Computed values

According to HSE06 hybrid DFT, Na3VTe4 (P-43m) (on the lattice of Ag3VTe4) has a m$_e$* of 1.66 m0.
At the HSE12 level, ScSbS (P4/nmm) (+4.5% uniaxial strain along [001], other dimensions held) shows a calculated energy band gap of 0.00 eV.
At the DFT (PBEsol) level, CoAg (R-3m) (spins alternating (10-11) planes) shows a calculated energy band gap of 0.00 eV.
According to r2SCAN meta-GGA, PtAl$_4$Si (P4/mmm) has a mean atomic volume of 17.4 A^3/atom.
According to LAK, Rb$_2$CaBr$_4$ (I4/mmm) has a calculated lowest direct band-gap energy E$_{dir}$ of 4.785 eV.
At the BEEF-vdW level, LaLiIn5 (P4/mmm) shows a ΔH$_f$ of -0.32 eV per atom.
According to AM05, Co$_2$AgCuAl$_6$ (P3m1) has a calculated energy band gap of 0.00 eV.
At the MACE-MPA-0 (machine-learned potential) level, Zr2IrCo (R-3m) shows a compression modulus of 159 GPa.
Experimentally, BaTiO3 (tetragonal perovskite, P4mm) has a highest zone-centre phonon of 520 cm⁻¹ (powder, 300 K, Raman spectroscopy). At the r2SCAN meta-GGA level, cubic BaTiO$_3$ (Pm$\bar{3}$m) (remark: without LO-TO splitting) shows a maximum zone-center phonon frequency (no LO-TO splitting) of 472 cm-1.
At the HSE06 hybrid DFT level, Pt$_2$CuZn (I4/mmm) shows an electronic density of states near the Fermi level (within about 0.2 eV) of 0.250 states/eV per atom and an average v$_F$ of 11.24 10⁵ m/s.
According to HSE12s, YAgCuSn (F$\bar{4}$3m) has an electronic density of states near the Fermi level (within about 0.2 eV) of 0.249 states/eV per atom.
Measurements on unstrained Au (Fm-3m) find a volume of 16.96 Å³/atom (diffraction). At the rSCAN level, Au (Fm$\bar{3}$m) (under biaxial strain of -1.5% in the (111) plane) shows a mean atomic volume of 17.6 A^3/atom.